ZrPtCuAl (space group F-43m); SOGGA11; electronic DOS in a window of about ±0.2 eV centered on the Fermi energy: 0.378 states/eV per atom; mean Fermi velocity ⟨vF⟩: 3.722 10⁵ m/s
MnCoIrSn intermetallic (space group Pmmm); WC; total magnetic moment per atom: 1.13 μ_B/atom
NOTa (space group I41md), -4.5% biaxial (001) strain at constant perpendicular cell length; r2SCAN; lowest Γ-point phonon frequency excluding acoustic modes (imaginary reported as negative): -88.40 cm^-1
strontium gold copper germanide (SrAuCuGe2) (space group I-4m2), +2.25% biaxial (001) strain at constant perpendicular cell length; r2SCAN; electronic DOS in a window of about ±0.2 eV centered on the Fermi energy: 0.314 states/eV per atom; strain-induced change in total energy: 10.47 meV atom⁻¹; average in-plane stress (tensile positive): 3.557 GPa
Ta2Si (space group I4/mcm), +3% biaxial strain in the (001) plane; r2SCAN; lowest Γ-point phonon frequency excluding acoustic modes (imaginary reported as negative): 108.4 cm^-1
ordered Mg0.25Cd0.25Zn0.5S (space group R3m); HSE06; computed energy band gap: 2.79 eV
molybdenum phosphide (space group Pnma); HSE06 (remark: doubtful: it includes the strain energy of another functional's geometry); formation energy per atom: -0.63 eV/atom
FeAl (space group Imma); r2SCAN; first-shell Fe bond distance (max.): 3.132 Å
ordered Mo0.5W0.5Ge2 (space group Cmmm); PBEsol; average volume per atom: 14.9 Å3/atom
CGe4Sn (space group I-4m2), +1.5% biaxial (001) strain at constant perpendicular cell length; r2SCAN; computed energy band gap: 0.00 eV
yttrium oxide (space group R-3c); HSE06; computed energy band gap: 6.10 eV [observed: Y2O3 (cubic, Ia-3): band gap = 5.6 eV]
ordered Sr0.5Ca0.5GeSe2 (space group P2/m), +2.4% biaxial (001) strain at constant perpendicular cell length; PBEsol; lowest Γ-point phonon frequency excluding acoustic modes (imaginary reported as negative): -40.47 cm^-1
niobium carbide (space group Amm2); r2SCAN; average volume per atom: 11.6 Å3/atom [observed: NbC (Fm-3m): volume = 11.16 Å³/atom (diffraction)]
thallium cobalt trichloride (space group P63/mmc), biaxially strained by -1.6% in the (10-10) plane; PBEsol; lowest Γ-point phonon frequency excluding acoustic modes (imaginary reported as negative): -143.8 cm^-1
HfZrMoGa intermetallic (space group P4mm); HSE06 (remark: without LO-TO splitting); ω_max(Γ): 231 cm^-1
LiScPb2O6 (space group R3); r2SCAN (remark: without LO-TO splitting); ω_max(Γ): 590 cm^-1
Al5C3N (space group P63mc), biaxially strained by -2% in the (0001) plane; r2SCAN; a: 3.223 Å; c: 21.82 Å; ρ: 3.128 g/cm³; mean distance to the closest neighbouring atom: 1.907 Å; shortest Al–neighbor distance in the first coordination shell: 1.840 Å; first-shell Al bond distance (max.): 2.162 Å [observed: unstrained Al5C3N (P63mc): density = 3.039 g/cm³ (X-ray density, X-ray diffraction); unstrained Al5C3N (hexagonal, P63mc): a = 3.287, c = 21.634 Å]
Mg3BeS4 (space group R-3m); optPBE-vdW; average volume per atom: 16.5 Å3/atom
ordered AuAl0.5Ga0.5S2 (space group I-4); AM05; mh* (harmonic average over directions): 0.236 m₀
TaV2N3 (space group R32); PBEsol; stiffness matrix element C33: 901.6 GPa; stiffness matrix element C44: 260.6 GPa; Poisson's ratio (Hill): 0.212; polycrystalline longitudinal elastic wave velocity vl: 8.422 km s⁻¹; isotropic aggregate VS: 5.089 km s⁻¹; Debye temperature ΘD from the average sound velocity: 799.0 K
CsPbInCl6 (space group P312); MS1; electron band mass: 1.35 m₀
CdLi2SeSnTe3 (space group Cm); r²SCAN+rVV10+SOC; computed direct band gap: 0.986 eV
ordered MgTe0.75Se0.25 (space group P-43m); r2SCAN; isotropic aggregate VS: 2.004 km s⁻¹; Debye temperature ΘD from the average sound velocity: 211.7 K
ordered Rb0.5Cs0.25K0.25AgS (space group C2/m); r2SCAN; computed energy band gap: 0.78 eV